{"compound": "tetragonal MgLi2SiTe4", "space_group": "I-42m, #121", "method": "r2SCAN", "volume [Å³/atom]": 30.4}
{"compound": "trigonal Si3C", "space_group": "P-3m1, #164", "system": "+3% uniaxial strain along [11-20]", "method": "LDA", "volume [Å³/atom]": 14.5}
{"compound": "tetragonal Sr2GeO4", "space_group": "I4/mmm, #139", "system": "+0.5% biaxial strain in the (001) plane", "method": "rigid-ion Morse (force field)", "volume [Å³/atom]": 13.2}
{"compound": "tetragonal V3Cr", "space_group": "P4/mmm, #123", "method": "mBEEF", "volume [Å³/atom]": 12.5}
{"compound": "TiRuZnSn", "space_group": "I-4m2", "method": "LAK", "volume [Å³/atom]": 16.5}
{"compound": "SbO", "space_group": "P-3m1", "method": "rVV10", "volume [Å³/atom]": 18.6}
{"compound": "trigonal NbVW", "space_group": "P-3m1, #164", "method": "HISS", "remark": "doubtful: it relaxed to a cell whose proportions differ from the given one's by over 8%", "volume [Å³/atom]": 15.5}
{"compound": "monoclinic Mg2Cd2Zn2Te5Se", "space_group": "Pm, #6", "method": "PBEsol", "volume [Å³/atom]": 30.6}
{"compound": "monoclinic Cu5Sn", "space_group": "C2, #5", "method": "mBEEF", "volume [Å³/atom]": 13.0}
{"compound": "Ta2Nb", "space_group": "P4/nmm", "method": "PET-OMat-S (machine-learned potential)", "volume [Å³/atom]": 18.3}
{"compound": "orthorhombic V2TaNbC4", "space_group": "Pmmm, #47", "method": "HSE06", "volume [Å³/atom]": 10.0}
{"compound": "tetragonal CaIr2SiP", "space_group": "I4mm, #107", "method": "r2SCAN", "volume [Å³/atom]": 16.2}
{"compound": "tetragonal ScTiCo4Al2", "space_group": "P4/mmm, #123", "method": "BLYP", "volume [Å³/atom]": 13.2}
{"compound": "rhombohedral Pb7S2Se3Te2", "space_group": "R3m, #160", "method": "r2SCAN", "volume [Å³/atom]": 39.1}
{"compound": "tetragonal Au", "space_group": "I4/mmm, #139", "expt.": "Au (Fm-3m): volume 16.88 Å³/atom (293 K, diffraction)", "method": "r2SCAN", "remark": "doubtful: it relaxed to a cell whose proportions differ from the given one's by over 8%", "volume [Å³/atom]": 17.7}
{"compound": "rhombohedral TiF", "space_group": "R-3m, #166", "method": "HSE06+D3(BJ)", "volume [Å³/atom]": 12.5}
{"compound": "tetragonal Zr2Ti2GeSi", "space_group": "P4mm, #99", "system": "-1% biaxial strain in the (001) plane", "method": "rVV10", "volume [Å³/atom]": 17.9}
{"compound": "SrCd2Al3", "space_group": "P6/mmm", "method": "r2SCAN", "volume [Å³/atom]": 22.5}
{"compound": "monoclinic HfSi2Ge3N8", "space_group": "C2/m, #12", "method": "SevenNet-l3i5 (machine-learned potential)", "volume [Å³/atom]": 10.2}
{"compound": "HfZrSi", "space_group": "Ima2", "method": "HSE06", "volume [Å³/atom]": 19.0}
{"compound": "SiC", "space_group": "P42/mnm", "expt.": "SiC (24-layer polytype, R3m): volume 10.37 Å³/atom (diffraction)", "method": "GFN1-xTB (tight binding)", "volume [Å³/atom]": 11.9}
{"compound": "tetragonal CaNi2GaSi", "space_group": "I4mm, #107", "method": "HSE06", "volume [Å³/atom]": 16.1}
{"compound": "tetragonal CuAu2Zn", "space_group": "P4/mmm, #123", "method": "HSE06", "volume [Å³/atom]": 15.3}
{"compound": "tetragonal Ag2Au", "space_group": "I4/mmm, #139", "system": "+3% biaxial strain in the (001) plane", "method": "MACE-MPA-0 (machine-learned potential)", "volume [Å³/atom]": 18.2}
{"compound": "Sc2InGaO6", "space_group": "P-3m1", "system": "at 3 GPa", "method": "PBEsol", "volume [Å³/atom]": 11.9}
{"compound": "B5N2As3", "space_group": "R3m", "method": "HSE06", "volume [Å³/atom]": 10.5}
{"compound": "Ta2Nb2CN", "space_group": "P3m1", "method": "PET-MAD-S 1.6 (machine-learned potential)", "volume [Å³/atom]": 13.8}
{"compound": "ZrSe2", "space_group": "P21/m", "method": "PBEsol", "volume [Å³/atom]": 22.5}
{"compound": "zinc-blende CdS", "system": "+1% uniaxial strain along [001]", "expt.": "unstrained CdS (F-43m): volume 24.81 Å³/atom (diffraction)", "method": "PBEsol", "volume [Å³/atom]": 24.7}
{"compound": "cubic LiNiAl2", "space_group": "Fm-3m, #225", "method": "r2SCAN", "volume [Å³/atom]": 12.4}
{"compound": "CaMgS2", "space_group": "P4/mmm", "method": "HSE06", "volume [Å³/atom]": 20.5}
{"compound": "trigonal ordered SnTe1.25Se0.75", "space_group": "P3m1, #156", "method": "LDA", "volume [Å³/atom]": 27.3}